DFT results

LiNbO3-type lead nickelate by r2SCAN+U -> modulus of rigidity 69.2 GPa, modulus of elasticity 180 GPa, Poisson ratio (ν) 0.30, crystal density 8.81 g cm⁻³, bulk modulus −V(∂P/∂V) 147 GPa, universal anisotropy index A^U 0.14
Zr₂Cu₅Zn₅ (Pmmm) by DFT-r2SCAN -> modulus of rigidity 68.7 GPa, modulus of elasticity 176 GPa, Poisson ratio (ν) 0.28, crystal density 7.98 g cm⁻³, bulk modulus −V(∂P/∂V) 135 GPa, universal anisotropy index A^U 0.08
C₂₆H₁₄Cl₂N₂O₄ (P1̄) by r2SCAN+rVV10 -> modulus of rigidity 12.8 GPa, modulus of elasticity 32.9 GPa, Poisson ratio (ν) 0.28, crystal density 1.61 g cm⁻³, bulk modulus −V(∂P/∂V) 12.6 GPa, universal anisotropy index A^U 25
Ti₆In₂O (C2/m) by DFT-r2SCAN -> modulus of rigidity 58.0 GPa, modulus of elasticity 149 GPa, Poisson ratio (ν) 0.29, crystal density 6.03 g cm⁻³, bulk modulus −V(∂P/∂V) 117 GPa, universal anisotropy index A^U 0.99
MoCr (Pm3̄m) by DFT-r2SCAN -> modulus of rigidity 118 GPa, modulus of elasticity 302 GPa, Poisson ratio (ν) 0.28, crystal density 8.99 g cm⁻³, bulk modulus −V(∂P/∂V) 225 GPa, universal anisotropy index A^U 0.35
Ca₆GaN₅ (P6₃/mcm) by DFT-r2SCAN -> modulus of rigidity 34.1 GPa, modulus of elasticity 89.3 GPa, Poisson ratio (ν) 0.31, crystal density 3.04 g cm⁻³, bulk modulus −V(∂P/∂V) 78.6 GPa, universal anisotropy index A^U 2.2
La₃YMg (C2/m) by DFT-r2SCAN -> modulus of rigidity 16.8 GPa, modulus of elasticity 42.2 GPa, Poisson ratio (ν) 0.26, crystal density 5.11 g cm⁻³, bulk modulus −V(∂P/∂V) 29.0 GPa, universal anisotropy index A^U 1.9
LaY₄Ag₅ (P4/mmm) by DFT-r2SCAN -> modulus of rigidity 27.4 GPa, modulus of elasticity 72.5 GPa, Poisson ratio (ν) 0.32, crystal density 6.99 g cm⁻³, bulk modulus −V(∂P/∂V) 68.3 GPa, universal anisotropy index A^U 0.18
C4H9NaO7 (P-1) by r2SCAN+rVV10 -> modulus of rigidity 7.6 GPa, modulus of elasticity 20.5 GPa, Poisson ratio (ν) 0.35, crystal density 1.68 g cm⁻³, bulk modulus −V(∂P/∂V) 19.3 GPa, universal anisotropy index A^U 3.4
Na₂BSO₄F₃ (P1̄) by DFT-r2SCAN -> modulus of rigidity 16.0 GPa, modulus of elasticity 40.8 GPa, Poisson ratio (ν) 0.27, crystal density 2.69 g cm⁻³, bulk modulus −V(∂P/∂V) 26.9 GPa, universal anisotropy index A^U 2.4
SrCaAuAs (F4̄3m) by r2SCAN+rVV10 -> modulus of rigidity 29.2 GPa, modulus of elasticity 74.0 GPa, Poisson ratio (ν) 0.27, crystal density 6.60 g cm⁻³, bulk modulus −V(∂P/∂V) 53.2 GPa, universal anisotropy index A^U 0.92
Zr₃PS₃ (I4₁32) by DFT-r2SCAN -> modulus of rigidity 60.1 GPa, modulus of elasticity 146 GPa, Poisson ratio (ν) 0.22, crystal density 4.70 g cm⁻³, bulk modulus −V(∂P/∂V) 85.6 GPa, universal anisotropy index A^U 0.70
MgCu₄ (I4/m) by DFT-r2SCAN -> modulus of rigidity 42.7 GPa, modulus of elasticity 114 GPa, Poisson ratio (ν) 0.34, crystal density 7.33 g cm⁻³, bulk modulus −V(∂P/∂V) 119 GPa, universal anisotropy index A^U 3.1
Y₃RhIn₅ (P6̄2m) by DFT-r2SCAN -> modulus of rigidity 47.2 GPa, modulus of elasticity 117 GPa, Poisson ratio (ν) 0.24, crystal density 7.27 g cm⁻³, bulk modulus −V(∂P/∂V) 76.7 GPa, universal anisotropy index A^U 0.22
Ta₈Nb₃W₂ (P1̄) by DFT-r2SCAN -> modulus of rigidity 65.1 GPa, modulus of elasticity 177 GPa, Poisson ratio (ν) 0.36, crystal density 15.2 g cm⁻³, bulk modulus −V(∂P/∂V) 209 GPa, universal anisotropy index A^U 0.07
TbIrGe (Pnma) by DFT-r2SCAN -> modulus of rigidity 68.0 GPa, modulus of elasticity 176 GPa, Poisson ratio (ν) 0.30, crystal density 12.5 g cm⁻³, bulk modulus −V(∂P/∂V) 145 GPa, universal anisotropy index A^U 0.41
Ce₃ThO₈ (Pm3̄m) by DFT-r2SCAN -> modulus of rigidity 79.8 GPa, modulus of elasticity 210 GPa, Poisson ratio (ν) 0.32, crystal density 7.87 g cm⁻³, bulk modulus −V(∂P/∂V) 192 GPa, universal anisotropy index A^U 0.82
BiXeF₉ (P1̄) by r2SCAN+rVV10 -> modulus of rigidity 10.6 GPa, modulus of elasticity 26.9 GPa, Poisson ratio (ν) 0.26, crystal density 5.16 g cm⁻³, bulk modulus −V(∂P/∂V) 18.1 GPa, universal anisotropy index A^U 1.2 [observed: density = 4.69 g/cm³ (single crystal, calculated from X-ray cell, X-ray diffraction)]
C14 Laves phase LuRe₂ by DFT-r2SCAN -> modulus of rigidity 71.7 GPa, modulus of elasticity 195 GPa, Poisson ratio (ν) 0.36, crystal density 16.9 g cm⁻³, bulk modulus −V(∂P/∂V) 228 GPa, universal anisotropy index A^U 0.25
Ba₃LaRh₂O₉ (P3̄m1) by DFT-r2SCAN -> modulus of rigidity 58.7 GPa, modulus of elasticity 154 GPa, Poisson ratio (ν) 0.31, crystal density 6.80 g cm⁻³, bulk modulus −V(∂P/∂V) 133 GPa, universal anisotropy index A^U 0.13
Y₅Hf₃N₈ (R3̄m) by DFT-r2SCAN -> modulus of rigidity 154 GPa, modulus of elasticity 371 GPa, Poisson ratio (ν) 0.21, crystal density 8.54 g cm⁻³, bulk modulus −V(∂P/∂V) 209 GPa, universal anisotropy index A^U 0.02
Ba₄PdCuZn₂ (P6̄m2) by r2SCAN+rVV10 -> modulus of rigidity 5.0 GPa, modulus of elasticity 13.5 GPa, Poisson ratio (ν) 0.36, crystal density 4.83 g cm⁻³, bulk modulus −V(∂P/∂V) 15.3 GPa, universal anisotropy index A^U 0.68
C₁₆H₁₁Cl₄CsO₆ (P1̄) by r2SCAN+rVV10 -> modulus of rigidity 4.8 GPa, modulus of elasticity 12.8 GPa, Poisson ratio (ν) 0.32, crystal density 1.97 g cm⁻³, bulk modulus −V(∂P/∂V) 10.8 GPa, universal anisotropy index A^U 3.4
Dy₃InC (Pm3̄m) by DFT-r2SCAN -> modulus of rigidity 70.3 GPa, modulus of elasticity 165 GPa, Poisson ratio (ν) 0.17, crystal density 8.65 g cm⁻³, bulk modulus −V(∂P/∂V) 84.7 GPa, universal anisotropy index A^U 0.03
Ra2NCl (R-3m) by r2SCAN+rVV10 -> modulus of rigidity 18.4 GPa, modulus of elasticity 48.2 GPa, Poisson ratio (ν) 0.31, crystal density 6.95 g cm⁻³, bulk modulus −V(∂P/∂V) 41.8 GPa, universal anisotropy index A^U 1.2
Y₂AgIn₈ (P4/mmm) by DFT-r2SCAN -> modulus of rigidity 23.1 GPa, modulus of elasticity 61.4 GPa, Poisson ratio (ν) 0.33, crystal density 7.40 g cm⁻³, bulk modulus −V(∂P/∂V) 59.6 GPa, universal anisotropy index A^U 0.11
Gd2W3O12 (Pbcn) by DFT-r2SCAN -> modulus of rigidity 15.1 GPa, modulus of elasticity 39.5 GPa, Poisson ratio (ν) 0.30, crystal density 4.73 g cm⁻³, bulk modulus −V(∂P/∂V) 30.2 GPa, universal anisotropy index A^U 1.2 [observed: Gd2W3O12 (C2/c): density = 7470 kg/m³]
NbVMn₂ (Fm3̄m) by DFT-r2SCAN -> modulus of rigidity 59.5 GPa, modulus of elasticity 149 GPa, Poisson ratio (ν) 0.25, crystal density 7.37 g cm⁻³, bulk modulus −V(∂P/∂V) 98.4 GPa, universal anisotropy index A^U 0.02
gadolinium pyrogermanate (Gd₂Ge₂O₇) (P4₁2₁2) by DFT-r2SCAN -> modulus of rigidity 54.1 GPa, modulus of elasticity 144 GPa, Poisson ratio (ν) 0.33, crystal density 6.38 g cm⁻³, bulk modulus −V(∂P/∂V) 142 GPa, universal anisotropy index A^U 0.78 [observed: Gd2Ge2O7 (phase not stated): density = 6.7 g/cm³]
SnWO4 (P213) by DFT-r2SCAN -> modulus of rigidity 17.3 GPa, modulus of elasticity 39.9 GPa, Poisson ratio (ν) 0.16, crystal density 6.10 g cm⁻³, bulk modulus −V(∂P/∂V) 19.3 GPa, universal anisotropy index A^U 0.00 [observed: bulk modulus = 22.9 GPa (powder, synchrotron XRD in a diamond-anvil cell)]
YPd₇Ge₂ (I4/mmm) by DFT-r2SCAN -> modulus of rigidity 47.0 GPa, modulus of elasticity 127 GPa, Poisson ratio (ν) 0.36, crystal density 9.73 g cm⁻³, bulk modulus −V(∂P/∂V) 147 GPa, universal anisotropy index A^U 0.40
ScHfPt₄Si₂ (Amm2) by DFT-r2SCAN -> modulus of rigidity 87.0 GPa, modulus of elasticity 229 GPa, Poisson ratio (ν) 0.32, crystal density 13.9 g cm⁻³, bulk modulus −V(∂P/∂V) 205 GPa, universal anisotropy index A^U 0.37